{"formula": "orthorhombic chromium arsenate", "sg": "Cmcm", "xc": "HSE06", "theoretical smallest direct gap [eV]": 3.96}
{"formula": "α-PbO2-type tin dioxide", "xc": "GW (G₀W₀@r2SCAN)", "theoretical smallest direct gap [eV]": 3.60, "quasiparticle weight at the valence band maximum": 0.77, "Z_CBM": 0.84, "theoretical band gap in the presence of spin-orbit coupling [eV]": 3.60, "theoretical direct gap Eg,dir with spin-orbit coupling included [eV]": 3.60, "lab value": "SnO2 (Pbcn): band gap = 3.74 eV (film, optical transmission)"}
{"formula": "RbLuBeS3", "sg": "Cmcm", "xc": "HSE06", "theoretical smallest direct gap [eV]": 3.68, "theoretical band gap in the presence of spin-orbit coupling [eV]": 3.60}
{"formula": "tetragonal BaGa2Se4", "sg": "I422", "xc": "HSE06", "theoretical smallest direct gap [eV]": 3.11, "theoretical band gap in the presence of spin-orbit coupling [eV]": 2.68, "theoretical direct gap Eg,dir with spin-orbit coupling included [eV]": 3.10}
{"formula": "trigonal cadmium iodide", "sg": "P-3m1", "xc": "r2SCAN+rVV10", "theoretical smallest direct gap [eV]": 2.80, "theoretical band gap in the presence of spin-orbit coupling [eV]": 2.35, "lab value": "CdI2 (4-layer polytype, P-3m1): smallest direct gap = 3.6 eV (film, 150 nm, 295 K, optical absorption), band gap = 3.1 eV (film, 150 nm, 295 K, optical absorption)"}
{"formula": "monoclinic KLuGeS3", "sg": "P21/m", "xc": "HSE06", "theoretical smallest direct gap [eV]": 1.85, "theoretical band gap in the presence of spin-orbit coupling [eV]": 1.73}
{"formula": "C6H8O5", "sg": "P2/c", "xc": "HSE06", "theoretical smallest direct gap [eV]": 4.15, "theoretical band gap in the presence of spin-orbit coupling [eV]": 3.90}
{"formula": "Cs3ReO5", "sg": "Cmcm", "xc": "r2SCAN", "theoretical smallest direct gap [eV]": 3.08, "theoretical band gap in the presence of spin-orbit coupling [eV]": 3.03}